Simulation summary

layered CoLiO2 | vdW-DF-cx | computed band gap 1.08 eV
BaTi5O11 (space group P21/c) | r2SCAN0 | computed band gap 5.45 eV
marcasite FeTe2, on the r2SCAN structure | HISS | computed band gap 1.34 eV; vs expt.: band gap = 0.35 eV (electrical transport)
half-Heusler BiPdGd | HSEsol | computed band gap 0.35 eV; vs expt.: band gap = 0.08 eV (polycrystal, Arrhenius slope of high-temperature resistivity)
ZnNa2Ge2Se6 (space group I4/mcm), on the r2SCAN+rVV10 structure | r2SCAN0 | computed band gap 3.11 eV; vs expt.: ZnNa2Ge2Se6 (tetragonal): band gap = 2.36 eV
argyrodite Ag8GeS6 | r2SCAN+D3 | computed band gap 0.94 eV; vs expt.: band gap = 1.39 eV (single crystal, photocurrent quantum yield spectra)
Pb2KCl5 (space group P21/c) | r2SCAN0 (remark: it relaxed far from the starting structure) | computed band gap 5.62 eV; vs expt.: band gap = 4.79 eV (monoclinic)
9R-RuBaO3 (space group R-3m) | PBE0 | computed band gap 1.14 eV
γ-Sn3N4 | SCAN | computed band gap 0.81 eV; vs expt.: band gap = 1.6 eV (powder, soft X-ray absorption and emission spectroscopy)
V4Ba2Te3O18 (space group C2/c) | r2SCANh | computed band gap 4.03 eV
α-InCl (space group P213), on the r2SCAN+rVV10 structure | CAM-B3LYP | computed band gap 5.26 eV
Ti2Na2As2O (space group I4/mmm) | MS2 | computed band gap 0.11 eV
NaCl-type LiBr, on the r2SCAN structure | DD-RSH-CAM with spin-orbit coupling | computed band gap 7.61 eV; vs expt.: band gap = 7.6 eV
6H-perovskite MgBa3Sb2O9 | B3LYP | computed band gap 4.87 eV
europium iron garnet (Fe5Eu3O12) | HSE06+D3 | computed band gap 2.86 eV
wulfenite (MoPbO4) | vdW-DF-cx | computed band gap 2.60 eV
Ag2NbS8P2 (space group Pnma), on the r2SCAN structure | PBE0 | computed band gap 3.37 eV
Ga2SrS4 (space group Fddd) | BEEF-vdW | computed band gap 2.91 eV; vs expt.: band gap = 4.4 eV (orthorhombic)
VAg2I3O11 (space group Pbca), on the r2SCAN+rVV10 structure | G0W0@r2SCAN | computed band gap 2.43 eV
alpha-quartz GeO2 | HSEsol | computed band gap 5.56 eV; vs expt.: band gap = 6.6 eV (hexagonal, quartz type)
spinel CdEr2S4 | B3LYP (remark: 4f levels left out) | computed band gap 2.47 eV; vs expt.: optical gap = 1.8 eV (spinel, approximate, optical absorption)
In2BaO4 (space group P21/c) | r2SCAN | computed band gap 1.85 eV; vs expt.: band gap = 2.8 eV (monoclinic, powder, diffuse reflectance)
alpha-quartz-type GaAsO4 | BLYP | computed band gap 3.00 eV
Sn3ZnCs2Se8 (space group P212121), on the r2SCAN+rVV10 structure | r2SCAN with spin-orbit coupling | computed band gap 1.46 eV; vs expt.: band gap = 2.12 eV (orthorhombic)